## cubic perovskite SrNbO3
PBE results
density of states within about 0.4 eV of the Fermi energy: 0.255 states/eV per atom

## Hf3Ti4N7 in No. 166, +0.8% biaxial strain in the (0001) plane
PBE results
density of states within about 0.4 eV of the Fermi energy: 0.389 states/eV per atom
strain energy E_s: 1.883 meV/atom
average in-plane normal stress (+ tensile, − compressive): 3.772 GPa

## ordered ZrSnS0.5Se3.5 in No. 8, -3% biaxial strain in the (100) plane
PBE+D3(BJ) results
density of states within about 0.4 eV of the Fermi energy: 0.216 states/eV per atom
strain energy E_s: 14.45 meV/atom
average in-plane normal stress (+ tensile, − compressive): -3.263 GPa

## WN in No. 186, started as P63mc
r2SCAN results
density of states within about 0.4 eV of the Fermi energy: 0.388 states/eV per atom

## PtSSe in P-1, P-1 order with 62% unlike pairs
PBE+D3(BJ) results
density of states within about 0.4 eV of the Fermi energy: 0.189 states/eV per atom
energy per atom referenced to the C2/m atomic arrangement: -3.719 meV/atom

## ordered Si0.5Ge2.5Sb4 in No. 6
AM05 results
density of states within about 0.4 eV of the Fermi energy: 0.364 states/eV per atom

## Hf6CN5 in No. 164, -1% uniaxial strain along [1-100]
PBEsol results
density of states within about 0.4 eV of the Fermi energy: 0.269 states/eV per atom
strain energy E_s: 1.411 meV/atom
σ_uniaxial (tensile > 0): -3.976 GPa

## ordered Ge0.5Si5.5C in No. 160, +2.4% biaxial strain in the (0001) plane, other dimensions held
PBEsol results
density of states within about 0.4 eV of the Fermi energy: 0.101 states/eV per atom
strain energy E_s: 12.81 meV/atom
average in-plane normal stress (+ tensile, − compressive): 4.816 GPa

## PtTiMo2Te8 in No. 25
PBE results
density of states within about 0.4 eV of the Fermi energy: 0.649 states/eV per atom

## CoNi in No. 227
BLYP results
density of states within about 0.4 eV of the Fermi energy: 1.165 states/eV per atom
spin polarisation near the Fermi level: -65.31 %
largest single-site spin moment (m_max): 1.569 μ_B
expt.: CoNi (alloy, Fm-3m): ordered moment = 1.8 μB (for Co, neutron diffuse scattering)

## SnPt3SSe7 in No. 156
rev-vdW-DF2 results
density of states within about 0.4 eV of the Fermi energy: 0.222 states/eV per atom

## Ag3Cu3Sn2 in No. 38, +0.5% uniaxial strain along [010]
PBE results
density of states within about 0.4 eV of the Fermi energy: 0.266 states/eV per atom
strain energy E_s: 0.062 meV/atom
σ_uniaxial (tensile > 0): 0.294 GPa

## Nb8C3N5 in No. 38, +0.75% uniaxial strain along [010]
PBEsol results
density of states within about 0.4 eV of the Fermi energy: 0.422 states/eV per atom
strain energy E_s: 1.367 meV/atom
σ_uniaxial (tensile > 0): 5.658 GPa

## NbPt3S4Se4 in No. 10
rev-vdW-DF2 results
density of states within about 0.4 eV of the Fermi energy: 0.340 states/eV per atom

## W3PtS8 in No. 187
vdW-DF-cx results
density of states within about 0.4 eV of the Fermi energy: 0.250 states/eV per atom

## HfTi2V3N6 in C2/m
LDA results
density of states within about 0.4 eV of the Fermi energy: 0.571 states/eV per atom

## NbW2MoS8 in No. 25
PBE results
density of states within about 0.4 eV of the Fermi energy: 0.227 states/eV per atom

## Nb3VSe8 in No. 156, +3.38% shear strain between [0001] and [1-100]
PBE+D3(BJ) results
density of states within about 0.4 eV of the Fermi energy: 0.651 states/eV per atom
spin polarisation near the Fermi level: -8.54 %
largest single-site spin moment (m_max): 0.827 μ_B
strain energy E_s: 1.335 meV/atom
shear stress σ_s: 0.595 GPa

## LiCu3O2 in No. 224
r2SCAN results
density of states within about 0.4 eV of the Fermi energy: 0.724 states/eV per atom

## W2MoReS8 in No. 25
GFN1-xTB (tight binding) results
remark: doubtful: it relaxed to a cell whose proportions differ from the given one's by over 8%
density of states within about 0.4 eV of the Fermi energy: 0.216 states/eV per atom
polycrystalline shear modulus in the Voigt-Reuss-Hill approximation: 26.08 GPa
polycrystalline Young's modulus (Hill): 67.55 GPa

## PbSi5Ge6 in No. 25
PBEsol results
remark: doubtful
density of states within about 0.4 eV of the Fermi energy: 0.075 states/eV per atom

## Hf5N5O2 in No. 12
LDA results
density of states within about 0.4 eV of the Fermi energy: 0.125 states/eV per atom

## EuSn3 in No. 123
PBE results
density of states within about 0.4 eV of the Fermi energy: 0.392 states/eV per atom
largest single-site spin moment (m_max): 7.066 μ_B

## HfPt3Te8 in No. 12
PBEsol results
density of states within about 0.4 eV of the Fermi energy: 0.416 states/eV per atom

## Ru2PS2Br in P21, +0.75% biaxial strain in the (001) plane
PBE results
remark: doubtful: the average over energy may be far from the value at the Fermi level itself, and can even change the other way
density of states within about 0.4 eV of the Fermi energy: 0.213 states/eV per atom

## Zr4V4W3Re in No. 12, -2% uniaxial strain along [100]
AM05 results
density of states within about 0.4 eV of the Fermi energy: 0.916 states/eV per atom
strain energy E_s: 3.386 meV/atom
σ_uniaxial (tensile > 0): -3.275 GPa

## hP12-WB2, -1.6% biaxial strain in the (10-10) plane
LDA results
density of states within about 0.4 eV of the Fermi energy: 0.247 states/eV per atom
strain energy E_s: 11.82 meV/atom
average in-plane normal stress (+ tensile, − compressive): -13.69 GPa

## Sr2NiWO6 in P4/mbm
PBEsol results
remark: doubtful: the average over energy may be far from the value at the Fermi level itself, and can even change the other way
density of states within about 0.4 eV of the Fermi energy: 0.266 states/eV per atom

## NbZrCrN3 in No. 107
optB88-vdW results
density of states within about 0.4 eV of the Fermi energy: 0.417 states/eV per atom
largest single-site spin moment (m_max): 2.431 μ_B

## Hf2NbTiO8 in No. 115
PBEsol results
remark: doubtful
density of states within about 0.4 eV of the Fermi energy: 0.307 states/eV per atom
spin polarisation near the Fermi level: 39.36 %
largest single-site spin moment (m_max): 0.376 μ_B

## MgTi2O4 in Fd-3m, -2.4% biaxial strain in the (001) plane
PBEsol results
density of states within about 0.4 eV of the Fermi energy: 0.552 states/eV per atom
strain energy E_s: 8.412 meV/atom
average in-plane normal stress (+ tensile, − compressive): -5.168 GPa

## HfMo2N3 in No. 187
r2SCAN results
density of states within about 0.4 eV of the Fermi energy: 0.396 states/eV per atom